DFT results

PBE+D3(BJ) run on Hf2Zr2S5Se3 [Cm], isolated sheet, 2-layer stack finished: EA = 5.3 eV
GGA-PBEsol run on half-Heusler LiCdAs [F-43m], (110)-oriented surface, film 6.7 angstroms in thickness finished: EA = 3.8 eV
GGA-PBE run on YInAl2N4 [R3m], (11-20)-oriented surface, film 6.3 angstroms in thickness finished: EA = 3.5 eV
LAK run on Al2AsBi [P3m1], (11-20)-oriented surface, film 12.8 angstroms in thickness finished: EA = 3.5 eV
r²SCAN run on defect stannite ZnGa2S4, (101)-oriented surface, film 14.0 angstroms in thickness finished: EA = 4.2 eV
r²SCAN run on Al2CO [P-6m2], (11-20) surface, 5.2 Å film finished: EA = 2.8 eV
GGA-PBE run on tetragonal SiS2, (110)-oriented surface, film 7.8 angstroms in thickness finished: EA = 4.4 eV
GGA-PBEsol run on Al4P3As [R3m], (11-20)-oriented surface, film 9.8 angstroms in thickness finished: EA = 4.8 eV
r²SCAN+rVV10 run on 3R-MoSe2 [R3m], isolated sheet, 2-layer stack (remark: doubtful) finished: EA = 4.0 eV
GGA-PBEsol run on Mg3Zn2O5 [I4/mmm], (110)-oriented surface, film 4.2 angstroms in thickness finished: EA = 2.9 eV
GGA-PBEsol run on Ba3In2O6 [I4/mmm], (101) surface, 4.1 Å film finished: EA = 3.3 eV
r²SCAN+D3(BJ) run on BaLi2GeS4 [I-42m], (100)-oriented surface, film 10.0 angstroms in thickness finished: EA = 3.6 eV
rSCAN run on Ga3AlAs3Sb [Cm], (010) surface, 8.2 Å film finished: EA = 4.1 eV
DFT-LDA run on arsenopyrite (FeAsS), (010)-oriented surface, film 5.6 angstroms in thickness (remark: doubtful) finished: EA = 4.9 eV
r²SCAN+D3(BJ) run on zincblende SiC, (110)-oriented surface, 7.7 Å film with H-terminated surfaces finished: EA = 2.9 eV
DFT-LDA run on WSeTe [P63mc], isolated sheet, 1-layer (remark: doubtful) finished: EA = 4.0 eV
GGA-PBEsol run on Pb3Se2Te [P21/m], (010)-oriented surface, film 6.6 angstroms in thickness finished: EA = 4.1 eV
GGA-PBE run on SiGe [Imm2], (010)-oriented surface, 3.9 Å film with H-terminated surfaces finished: EA = 2.9 eV
r²SCAN run on Mg2HgZnO4 [Amm2], (010)-oriented surface, film 15.9 angstroms in thickness finished: EA = 5.0 eV
r²SCAN run on Ga2NP [R3m], (11-20)-oriented surface, film 3.5 angstroms in thickness finished: EA = 3.2 eV
PBE+D3 run on zinc-blende AlP [F-43m], (110) surface, 11.7 Å film finished: EA = 4.4 eV
PBE+D3(BJ) run on Janus PtSSe [P3m1], sheet, 2 layers (remark: doubtful) finished: EA = 5.3 eV
GGA-PBEsol run on Cs2SeBr6 [Fm-3m], (111)-oriented surface, film 6.2 angstroms in thickness finished: EA = 4.1 eV
RPBE+D3 run on AgCl [P63mc], (10-10)-oriented surface, film 7.3 angstroms in thickness finished: EA = 4.5 eV [experiment: AgCl (Fm-3m): electron affinity = 3 eV]
r²SCAN run on CdHgZn2S4 [P3m1], (11-20)-oriented surface, film 9.8 angstroms in thickness finished: EA = 4.0 eV
GGA-PBEsol run on K2MnF4 [I4/mmm], (001) surface, 6.6 Å film finished: EA = 1.1 eV
GGA-PBEsol run on α-Ga2O3 [R-3c], (0001)-oriented surface, film 6.7 angstroms in thickness finished: EA = 4.1 eV [experiment: Ga2O3 (β): electron affinity = 4 eV (bulk)]
AM05 run on rocksalt NaBr [Fm-3m], (110)-oriented surface, film 4.2 angstroms in thickness finished: EA = 1.6 eV [experiment: NaBr (Fm-3m): electron affinity = 0.4 eV (experimental parameter quoted from the review by Poole et al.)]
r²SCAN+D3(BJ) run on delta-GaSe [P63mc], sheet, 3 layers finished: EA = 3.7 eV [experiment: GaSe (phase not stated): electron affinity = 3.35 eV]
WC run on SnMgO2, isolated sheet (remark: doubtful) finished: EA = 2.5 eV
HSE06@PBE run on GaAlP2 [P-4m2], (100)-oriented surface, film 17.5 angstroms in thickness finished: EA = 4.1 eV
GGA-PBEsol run on Pb2STe [R-3m], (11-20)-oriented surface, film 4.4 angstroms in thickness finished: EA = 3.4 eV